DFT results

Within PBE, Al₄As₂InP₃ (space group R3m) is found to have an average electron effective mass of 0.35 m_e. Within LDA, Rb2Zn3N2Te (space group P6/mmm) is found to have an average electron effective mass of 0.21 m_e. Within r²SCAN, Li₂NaO₂Rb (space group Pmn2₁) (-1.2% axial strain in the [001] direction) is found to have an average electron effective mass of 0.49 m_e. Within LDA, AlGaN₄Sc₂ (space group R3m) (under 6 GPa) is found to have an average electron effective mass of 0.35 m_e. Within PW91, a freestanding sheet of CdO₄Sn₃ (+2% in-plane uniaxial strain perpendicular to the shortest lattice vector) (remark: doubtful) is found to have an average electron effective mass of 2.25 m_e. Within PBEsol, Pb₂SSe₂TeZn₂ (space group P3m1) is found to have an average electron effective mass of 0.37 m_e. Within PBE, S₂YbZn (space group R-3m) (under 4 GPa) is found to have an average electron effective mass of 0.32 m_e. Within GLLB-SC, cubic perovskite PbSnO3 (space group Pm-3m) is found to have an average electron effective mass of 0.29 m_e. Within PBEsol, BInN₂ (space group P3m1) is found to have an average electron effective mass of 0.18 m_e. Si₅Sn (space group P2₁/m) ((001) biaxial strain, ε = +1%) was studied in PBEsol (remark: doubtful: the gap is so narrow that the bands may be inverted), where its average electron effective mass equals 0.33 m_e. Within r²SCAN, LaO₆SbSc₂ (space group R32) (under 8 GPa) is found to have an average electron effective mass of 0.43 m_e. When GeMg2 (Fm-3m) is measured, the electron mass is 0.18 m_e (quoted in a review). antifluorite GeMg₂ was studied in r²SCAN, where its average electron effective mass equals 0.24 m_e. Within GFN1-xTB (tight binding), MoS₄Se₄W₃ (space group Pm) (+1.5% axial strain in the [010] direction) (remark: doubtful) is found to have an average electron effective mass of 0.98 m_e. ordered In₀.₅Al₁.₅O₃ (space group R3) ((0001) biaxial strain, ε = +0.8%) was studied in PBEsol, where its average electron effective mass equals 0.35 m_e. Within GLLB-SC, YGaAl4N6 (space group Cm) (+3% biaxial strain in the (100) plane) is found to have an average electron effective mass of 0.28 m_e. Within r²SCAN, AlInO₃ (space group R3c) is found to have an average electron effective mass of 0.30 m_e. Within PBEsol, Al₄AsGa₄P₇ (space group P3m1) (uniaxial ε_[0001] = +1%, ε⊥ = 0) is found to have an average electron effective mass of 0.31 m_e. Within PBEsol, BeHgZn6S8 (space group P3m1) is found to have an average electron effective mass of 0.20 m_e. Within vdW-DF2, O₃SrZr (space group Cm) is found to have an average electron effective mass of 1.47 m_e. α-AlLiO₂ was studied in LDA, where its average electron effective mass equals 0.54 m_e. Within optB88-vdW, Mg₂O₃Zn (space group I4/mmm) is found to have an average electron effective mass of 0.29 m_e. CsPbFBr2 (space group P4/mmm) (-2.25% uniaxial strain along [110], other dimensions held) was studied in LDA, where its average electron effective mass equals 0.19 m_e. Within LDA, CdHgS₅Zn₃ (space group R3m) is found to have an average electron effective mass of 0.11 m_e. La₂LiO₆Ru (space group P2₁/c) was studied in vdW-DF2, where its average electron effective mass equals 1.49 m_e.